Simulation summary

- LaCuZnAsP in P3m1: r2SCAN, of the electrons alone, at long wavelengths refractive index 4.010, birefringence 0.144
- BaHI in P4/nmm: HSE06+D3 volume 27.2 Å³ per atom [measured: volume 28.73 Å³/atom (diffraction)]
- CrLiF4 in Cmmm: derived from harmonic phonons (r2SCAN+U, with PBE+U's Born charges) harmonic heat capacity per volume at 298 K by r2SCAN+U 3.12 MJ/(m³·K)
- NbTc2Ge in Cmcm: phonons alone in r2SCAN, at 300 K mean free path of electrons at 300 K in r2SCAN 4.5 nm
- Ti2CuH3 in I4/mmm: r²SCAN (remark: the magnetic order is undecided) net moment 0.00 μB per atom
- NbCaRbS4 in Pnma: a learned potential, on a structure that the potential relaxed and DFT didn't volume by a learned potential, on a structure that it relaxed and DFT didn't 28.42 Å³ per atom, formation energy by a learned potential, on a structure that it relaxed and DFT didn't -1.478 eV per atom, energy above rivals by a learned potential, on a structure that it relaxed and DFT didn't 125 meV per atom
- ZrCu2SI4 in I4/m: HSE06 theoretical least direct gap 1.81 eV
- ordered Sr0.5Ca0.5I0.5Br1.5 in P2_1: r2SCAN+rVV10 energy of formation -2.23 eV per atom
- Li4O in R-3m: r²SCAN theoretical band gap 0.00 eV
- Pb3GeS4 in P2_13: r2SCAN, of the electrons alone, at long wavelengths refractive index 3.320, birefringence 0.000
- SrOsH8 in Ccce: HSE06 theoretical band gap 4.85 eV
- Mg2Ba2GeN4 in Ibam, temperature: 300, bands: hse06, carriers: electrons, doping: 19: AMSET (r2SCAN's bands fitted to HSE06's, with spin-orbit coupling) Seebeck coefficient with 10¹⁹ electrons per cm³ at 300 K by AMSET -254 μV/K, peak power factor with electrons at 300 K by AMSET 13.9 μW/(cm K²), peak figure of merit with electrons at 300 K for an assumed lattice 0.23
- RuY in Pm-3m: PBEsol with the coupling to phonons Sommerfeld coefficient γ 4.09 mJ/(mol K²)
- Cs3AsO4 in Pnma: r2SCAN+rVV10 energy of formation -1.92 eV per atom [measured: Cs3AsO4 (phase not stated): formation enthalpy -2.1616 eV/atom (298.15 K)]
- Au2ThCaSb2 in P-6m2: r²SCAN energy of formation -0.90 eV per atom
- TaAgO3 in R-3c: r²SCAN electronic permittivity 5.92, lowest optical vibration 48 cm⁻¹, highest vibration at Γ, with the longitudinal shift 927 cm⁻¹, frequency of Ag in step with its own copies 91 cm⁻¹